Calculated properties

cesium niobium oxide Cs3NbO8 (I-42m), fixed Rb3NbO8 cell by HSE06 => calculated bandgap energy 4.7 eV
potassium scandium oxide KScO2 (P6_3/mmc), at 10 GPa by PET-OMat-S (machine-learned potential) => elastic constant C44 59.86 GPa, Hill-averaged Poisson ratio 0.270, v_L (polycrystal) 8.002 km s⁻¹, speed of sound (shear waves, polycrystal) 4.494 km s⁻¹, Debye temperature from elastic wave velocities 634.9 K
aluminium tetraoxycarbide (Cmc2_1), under uniaxial strain of +1% in the [001] direction by LDA (remark: doubtful) => reciprocal of the direction-averaged inverse hole effective mass 5.845 m_0
Cd6InSb (I4/mmm), on the lattice of Au6InSb by HISS (remark: doubtful) => DOS within ~0.2 eV of E_F 0.279 states/eV per atom
C22H18Cl2N2Pd (P-1) by r2SCAN+D3(BJ) => a-axis length 6.495 Å, lattice parameter c 10.67 Å, ρ 1.790 g/cc, mean NN distance 1.197 Å, min. Pd–1NN distance 2.019 Å, largest Pd–ligand distance in the first coordination shell 2.019 Å [expt.: a = 6.586, b = 7.314, c = 10.724 Å (single crystal, 200 K, single-crystal X-ray diffraction, on the paper's own axes)]
PPbF7 (P-1) by HSE06 => calculated bandgap energy 7.2 eV
intermetallic Sn3Bi (I-42d) by HSE06 => DOS within ~0.2 eV of E_F 0.465 states/eV per atom
intermetallic WPd4 (I4/m) by PBEsol (remark: doubtful: the average over energy may be far from the value at the Fermi level itself, and can even change the other way) => DOS within ~0.2 eV of E_F 0.751 states/eV per atom
beta-Ti3Au by vdW-DF2 => formation energy per atom -0.3 eV per atom
intermetallic Mn4Pt5 (I4/mmm) by PET-OMat-S (machine-learned potential) => formation energy per atom -0.3 eV per atom
intermetallic LaGa6Al (P4/mmm), under uniaxial strain of +2% in the [110] direction by PET-OMat-S (machine-learned potential) => atomic volume 21 Å3/atom
BaInP (P63/mmc) by PBEsol => DOS within ~0.2 eV of E_F 0.478 states/eV per atom
K2N2F (C2/m) by PET-MAD-S 1.6 (machine-learned potential) => atomic volume 18 Å3/atom
hafnium tungsten oxide HfWO5 (Cm), fixed TiWO5 cell by HSE06 => calculated E_g^dir 1.888 eV
Sb6TeSe3 (Pm) by SOGGA => atomic volume 27 Å3/atom
In5AlP5Sb (P3m1), under uniaxial strain of -1% in the [1-100] direction by PET-OMat-S (machine-learned potential) => E(ε) − E(0) 0.581 meV per atom, axial stress under uniaxial loading (tensile positive) -0.703 GPa
Sn6TeSe (Pmm2), biaxial ε_∥ = -0.8%, (010) plane by PET-OMAD-S (machine-learned potential) => atomic volume 27 Å3/atom
intermetallic ZrTiCo2 (Fm-3m), biaxial ε_∥ = -1.6%, (111) plane by EAM (force field) => E(ε) − E(0) 6.519 meV per atom, average in-plane normal stress (+ tensile, − compressive) -4.392 GPa
cobalt platinum nickel silicide CoPtNi4Si6 (Pmm2) by r2SCAN => calculated bandgap energy 0.0 eV
silicon(IV) chloride (I-43m) by r2SCAN+D3(BJ) => atomic volume 33 Å3/atom
yttrium gallium oxide Y3GaO6 (Cmc2_1), +2.4% axial strain along [100] at fixed cross-section by PBEsol => E(ε) − E(0) 5.607 meV per atom, axial stress under uniaxial loading (tensile positive) 5.996 GPa
tungstia (Pm-3m) by GLLB-SC (remark: doubtful) => effective mass of electrons 0.35 m_0 [expt.: WO3 (P21/c): electron mass = 0.9 m_e (298 K, approximate value)]
intermetallic CaZr2Pt3 (P4/mmm) by PET-OMat-S (machine-learned potential) => formation energy per atom -1.0 eV per atom
NaCl-type cadmium(II) telluride, biaxial ε_∥ = -0.75%, (111) plane by optB88-vdW => DOS within ~0.2 eV of E_F 0.505 states/eV per atom, average v_F 5.593 10⁵ m/s